Computed values

HSE06 run on Sr2BaTeSeS (space group #1), 1/1 SL finished: volume = 34 Å³/atom
SevenNet-0 (machine-learned potential) run on W2Co5Ir5 (space group Pmma), 2 + 2 superlattice finished: volume = 13 Å³/atom
rev-vdW-DF2 run on AgF2 (space group Immm) finished: volume = 14 Å³/atom [observed: AgF2 (Pbca): volume 13.80 Å³/atom (diffraction)]
vdW-DF3-opt1 run on NbSeS (space group #160), 2/2 SL finished: volume = 20 Å³/atom
PET-OMAD-S (machine-learned potential) run on Cd2Pb4Se3S3 (space group #47), 1/1 SL finished: volume = 25 Å³/atom
PBEsol run on MoNbN2 (space group #194) finished: volume = 10 Å³/atom
PBEsol run on MnFePtNi3 (space group Pmmm), 2 + 2 superlattice finished: volume = 12 Å³/atom
PBEsol run on Cr8NbTaHf2 (space group #115), 2/2 SL finished: volume = 14 Å³/atom
PBEsol run on ZnY3Mg2 (space group #164) finished: volume = 25 Å³/atom
MACE-MPA-0 (machine-learned potential) run on W4Cr (space group R-3m) finished: volume = 15 Å³/atom
SevenNet-l3i5 (machine-learned potential) run on Ba2Sr2AgAuO4F2 (space group C2/m), 4 + 4 superlattice finished: volume = 22 Å³/atom
PBEsol run on Sn2Ca4SrBa3Si2 (space group #1), 2/2 SL finished: volume = 34 Å³/atom